Calculated properties

* Cs2FeS2 (space group Ibam, No. 72): revPBE volume 34.3 Å^3/atom
* LaLuAl2O6 (space group I-42m, No. 121), under uniaxial strain of -2% in the [110] direction: GGA-PBE volume 10.6 Å^3/atom
* Ta2CN (space group Imm2, No. 44), ordered, space group Imm2, 62% unlike pairs: GGA-PBEsol volume 10.9 Å^3/atom
* WRu3O8 (space group Pmmm), -0.5% biaxial strain in the (001) plane: r²SCAN volume 10.6 Å^3/atom
* Sc2GaAl3N6 (space group Cm, No. 8), under uniaxial strain of +2% in the [001] direction: SevenNet-l3i5 (machine-learned potential) volume 12.2 Å^3/atom
* Y2VPO8 (space group I-4m2, No. 119), -3% (001) biaxial strain: PET-OMat-S (machine-learned potential) volume 12.5 Å^3/atom
* ScVSe2Te2 (space group P-6m2, No. 187): PBE+D3(BJ) volume 23.6 Å^3/atom
* magnesium metavanadate (MgV2O6) (space group C2/m, No. 12), under 2 GPa pressure: vdW-DF volume 11.9 Å^3/atom; vs experiment: MgV2O6 (C2/m) at ambient pressure: volume = 11.28 Å³/atom (diffraction)
* galena (lead monosulfide), under 6 GPa pressure: LDA volume 22.6 Å^3/atom; vs experiment: PbS (Fm-3m) at ambient pressure: volume = 25.98 Å³/atom (200 K, diffraction)
* Ti5SnP6 (space group C2/m): GGA-PBE volume 16.6 Å^3/atom
* HfTiB4 (space group P6/mmm, No. 191), under uniaxial strain of +3.6% in the [0001] direction: r²SCAN volume 9.4 Å^3/atom
* AgAuBr2 (space group P3m1, No. 156), under 1.5 GPa pressure: PET-MAD-S 1.6+D3(BJ) (machine-learned potential) volume 25.3 Å^3/atom